Computed values

When Sr₈RhCu₂ in No. 12 is calculated with r2SCAN+rVV10, the magnetization is 0.017 T and the spin polarisation P(E_F) is 2 %.

We ran r2SCAN meta-GGA on GdV₆Sn₆ in No. 191 and found that its magnetization is 0.23 T and its spin polarisation P(E_F) is 15 %. In experiments on GdV6Sn6 (P6/mmm), the saturation moment per atom is 0.5385 μB (MgFe6Ge6-type hexagonal, single crystal, in a saturating field, 2 K, isothermal magnetisation).

We ran r2SCAN+rVV10 on KZnNpSe3 in Cmcm and found that its magnetization is 0.28 T.

We ran r2SCAN+U on Co2FePaO6 in R3 and found that its magnetization is 0.50 T.